With DFT (PBEsol), we obtain for C15 HfFe₂ [Fd3̄m] (same cell size and shape as LuFe₂) a DOS near EF (about ±0.2 eV) of 0.702 states/eV per atom, a near-EF spin polarization of -1.87 % and a maximum site-projected spin moment of 1.885 Bohr magnetons.

With DFT (PBE), we obtain for Pb2SbBr [P3m1] a me* of 0.38 mₑ.

With WC, we obtain for PbSrZr₂O₆ [Amm2] (remark: doubtful: it includes the strain energy of another functional's geometry) an E − E(Cmmm) of 11.99 meV per atom.

Calculations on InGa2BSb4 [Pmm2] with PET-OMat-S (machine-learned potential) yield an average volume per atom of 28.3 Å³/atom.

Calculations on NbIr₃ [Pm3̄m] with DFT (PBEsol) yield a Debye temperature (elastic) of 461.1 K.

Calculations on MgAg2Al [Fm-3m] with DFT (PBE) yield a lowest q = 0 optical phonon frequency ν_opt (minus sign if imaginary) of 89.43 1/cm.

With DFT-LDA, we obtain for SbBr3 [C2/m] an average volume per atom of 32.0 Å³/atom. As measured, SbBr3 (P212121) has a volume of 34.39 Å³/atom (diffraction).

With DFT (PBE), we obtain for CrAs [P63/mmc] an E_f of -0.17 eV/atom.

With PBE+D3(BJ), we obtain for WSnSSe₃ [P3m1] a density of 7.317 g/cc, a mean nearest-neighbour distance of 2.604 Å, a lattice parameter along the a axis of 3.433 Å, a cell parameter along the c axis of 12.71 Å and an avg. NN distance at the Sn site (6 neighbors) of 2.706 Å.

Calculations on InGaBi₂ [P4/mmm] with PET-OMat-S (machine-learned potential) (remark: doubtful: it relaxed to a cell whose proportions differ from the given one's by over 8%) yield an average volume per atom of 28.4 Å³/atom.

Calculations on HfPtS₄ [P2/m] (-4.5% [001] uniaxial strain, lateral dimensions fixed) with DFT-LDA yield a theoretical E_gap of 0.37 eV.

Calculations on SnGeSi₂O₈ [Cmmm] (biaxially strained by +0.8% in the (001) plane) with MACE-MPA-0 (machine-learned potential) yield an energy relative to the unstrained structure of 1.446 meV per atom and a direction-averaged in-plane stress σip (positive for tension) of 2.976 GPa.

Calculations on CdSnO₃ [R32] (biaxially strained by -3% in the (112̄0) plane) with MACE-MPA-0+D3(BJ) (machine-learned potential) yield an average volume per atom of 12.7 Å³/atom.

With PBE+D3(BJ), we obtain for Ti₂S₃Se [P3m1] (external pressure of 1 GPa) a lattice parameter along the a axis of 3.371 Å, a cell parameter along the c axis of 11.38 Å, a density of 4.017 g/cc, a mean nearest-neighbour distance of 2.423 Å and an avg. NN distance at the Ti site (6 neighbors) of 2.438 Å.

Calculations on GaKO₂ [P6₃/mmc] with DFT (PBEsol) yield a density of 4.239 g/cc, a mean nearest-neighbour distance of 2.123 Å, a lattice parameter along the a axis of 3.070 Å, a cell parameter along the c axis of 13.52 Å and an avg. NN distance at the Ga site (6 neighbors) of 2.042 Å. Experiment gives GaKO2 (Pbca) a density of 3.78 g/cm³.

Calculations on LaZn₂ [Imma] with PBE+D3 yield an E_f of -0.33 eV/atom. As measured, it has a formation enthalpy of -0.349 eV per atom (give or take 0.061, at 298 K, by solution calorimetry in tin).

Calculations on IrPd₇Ge₂Si₆ [Pm] with PET-OMat-S (machine-learned potential) (remark: without LO-TO splitting) yield a maximum zone-center phonon frequency (no LO-TO splitting) of 373 1/cm.

Calculations on Pd₄GeSi [P6̄] (biaxially strained by -0.75% in the (0001) plane) with DFT (PBE) yield an average volume per atom of 14.9 Å³/atom.

With MACE-MPA-0 (machine-learned potential), we obtain for Co₂NiAl [P6̄m2] a lowest q = 0 optical phonon frequency ν_opt (minus sign if imaginary) of 105.9 1/cm.

Calculations on YSc₂AlN₄ [I4/mmm] with DFT (PBE) yield a me* of 0.24 mₑ.

Calculations on ZnNi2O4 [Fd-3m] (spins ferromagnetic) with DFT (r2SCAN) (remark: doubtful: it includes the strain energy of another functional's geometry) yield an E_f of -1.28 eV/atom.

With DFT (r2SCAN), we obtain for cubic BAs [F-43m] a me* of 0.29 mₑ.

With DFT (PBE), we obtain for Ga₄AsP₃ [P4̄3m] a theoretical E_gap of 1.28 eV. Experimentally, GaP0.75As0.25 (alloy, F-43m) has a band gap of 2.12 eV (300 K, indirect, single-crystal epitaxial film, optical measurement).

Calculations on YAl3N4 [Pm] with PET-MAD-S 1.6 (machine-learned potential) yield an average volume per atom of 12.2 Å³/atom.

Calculations on Pb₇SeTe₆ [C2/m] (ε_biax = +1.6% in the (001) plane, all other strains zero) with PET-OMat-S (machine-learned potential) yield an energy relative to the unstrained structure of 4.686 meV per atom and a direction-averaged in-plane stress σip (positive for tension) of 1.342 GPa.

Calculations on a 2D form of MgBeCl₄ with DFT (PBEsol) yield an IP of 7.98 eV.

Calculations on SnSSe [R3m] with r2SCAN+D3(BJ) yield an average volume per atom of 23.9 Å³/atom.

Calculations on LaZnPO [P4/nmm] (+1% biaxial strain in the (100) plane) with DFT-LDA yield a me* of 0.25 mₑ.

Calculations on Li₂ZrMoO₆ [R3] with HSE06@PBE yield a theoretical E_gap of 4.46 eV.

With DFT-LDA, we obtain for Ti₃Co₃GeSi₂ [P6̄] a DOS near EF (about ±0.2 eV) of 0.767 states/eV per atom.

Calculations on In2TlGaTe4 [I222] (-2.4% biaxial strain in the (100) plane) with DFT (PBEsol) yield an energy relative to the unstrained structure of 6.351 meV per atom and a direction-averaged in-plane stress σip (positive for tension) of -1.284 GPa.

With PET-OMat-S (machine-learned potential), we obtain for TiHfCN [R3m] an average volume per atom of 11.1 Å³/atom.